compound  space group  case  functional  remark  result  experiment
intermetallic Ni3Ag2CuSn2  Pm  -  GGA-PBEsol  -  formation energy from the elements -0.06 eV atom⁻¹  -
intermetallic LaMnCo  Imma  -  GGA-PBE  -  volume 17.3 Å3/atom  -
intermetallic IrCo  R-3m  biaxially strained by -0.5% in the (0001) plane  GGA-PBEsol  -  volume 12.3 Å3/atom  -
3C-SiC  F-43m  -2% biaxial strain in the (111) plane  GFN1-xTB (tight binding)  -  volume 10.9 Å3/atom  unstrained SiC (F-43m): volume = 10.35 Å³/atom (diffraction)
iron scandium indium sulfide (Fe2ScIn3S8)  R-3m  biaxially strained by +1.5% in the (0001) plane  GGA-PBE  -  volume 21.8 Å3/atom  -
WTeO6  Pmmn  -  rev-vdW-DF2  -  formation energy from the elements -1.43 eV atom⁻¹  -
lanthanum zirconium oxide (La4Zr3O12)  R-3  shear strain of +4.5% between the [11-20] and [0001] directions  GGA-PBEsol  -  calculated VBM–CBM gap 3.85 eV  -
intermetallic Bi3Pb  Cm  -  GGA-PBE  doubtful  average v_F 7.540 10⁵ m/s  -
intermetallic Co2PtPd  P4/mmm  -  SCAN  -  net spin moment 1.19 μ_B/atom  -
intermetallic Nb2RuCo  P4/mmm  -  GGA-PBEsol  not the ground state  longitudinal acoustic velocity (polycrystalline average) 5.460 km s⁻¹; transverse acoustic velocity v_T in polycrystalline form 2.208 km s⁻¹; Debye temperature (elastic) 303.4 K  -
ordered ZnS0.5Se0.5  P-4m2  (001) in-plane biaxial strain of -2.4%, no out-of-plane cell relaxation  GGA-PBEsol  -  mean NN distance 2.322 Å; distance from selenium to the closest atom in its first coordination shell 2.388 Å; maximum first-shell bond length around selenium 2.388 Å  -
intermetallic CoPd3Ni2  Amm2  -  MACE-MPA-0 (machine-learned potential)  -  lowest Γ-point phonon frequency excluding acoustic modes (imaginary reported as negative) 68.05 cm-1  -
Ge2ZrHfO6  Pmm2  -  MACE-MPA-0 (machine-learned potential)  without LO-TO splitting  top zone-centre optical mode 699 cm-1  -
Ga6Al2P7As  P3m1  biaxially strained by +0.75% in the (0001) plane  WC  -  harmonic mean of the directional hole effective masses 0.303 m_0  -
ordered Mg0.25Zn0.75O  Pmm2  biaxially strained by +1.5% in the (001) plane  revPBE  -  average electron effective mass 0.22 m_0  -
MgSnSTe  P4/mmm  at 1 GPa  GGA-PBE  -  ΔV/V_0 -1.928 %  -
Nb2VN3  Cm  +3% uniaxial strain along [001]  GGA-PBE  -  DOS within ~0.2 eV of E_F 0.154 states/eV per atom; E_strain 12.85 meV per atom; uniaxial stress σ (positive in tension) 13.22 GPa  -
TaNbMoP3  R3  -  SevenNet-0 (machine-learned potential)  without LO-TO splitting  top zone-centre optical mode 299 cm-1  -
Y2ZrSiO7  Cm  -  r²SCAN  -  ⟨d⟩ from the Zr site to its 4 NNs 1.972 Å  -
KLaTi2O6  P4/mmm  -  HSE  -  calculated VBM–CBM gap 3.30 eV  -
intermetallic RuCoAl2  P4/mmm  -  revPBE  -  DOS within ~0.2 eV of E_F 0.611 states/eV per atom; average v_F 3.574 10⁵ m/s; Voigt–Reuss–Hill shear modulus 107.1 GPa; E_VRH 268.0 GPa; c11 285.1 GPa; c12 120.3 GPa  -
lanthanum lead titanium oxide (La2PbTiO6)  P4/mmm  -  MACE-MPA-0 (machine-learned potential)  -  lowest Γ-point phonon frequency excluding acoustic modes (imaginary reported as negative) -246.5 cm-1  -
ZrN (zirconium nitride)  P63/mmc  -  GGA-PBEsol  -  lowest Γ-point phonon frequency excluding acoustic modes (imaginary reported as negative) 125.5 cm-1  -
titanium tantalum silicide (TiTaSi2)  Pmm2  -  GGA-PBEsol  -  DOS within ~0.2 eV of E_F 0.553 states/eV per atom; average v_F 4.943 10⁵ m/s  -